Calculated properties

With GGA-PBEsol, we obtain for BiVLi2O6 (R3, No. 146) (+2% (0001) biaxial strain, out-of-plane dimension fixed) a mean NN distance of 1.941 Å, a shortest Bi–neighbor distance in the first coordination shell of 2.075 Å and a maximum first-shell bond length around bismuth of 2.229 Å. With PET-OMat-S (machine-learned potential), we obtain for AlGaInSb3 (Imm2, No. 44) ((100) biaxial strain, ε = -1%) an E(ε) − E(0) of 1.731 meV atom⁻¹ and a direction-averaged in-plane stress σ_ip (positive for tension) of -0.872 GPa. Calculations on zinc-blende ZnTe with r2SCAN meta-GGA yield a m_e* of 0.11 m0. Experimentally, it has an electron mass of 0.13 m_e. Calculations on Mg4S3Te (Pm) (+1.5% uniaxial strain along [010]) with r2SCAN meta-GGA yield a calculated band gap of 2.78 eV.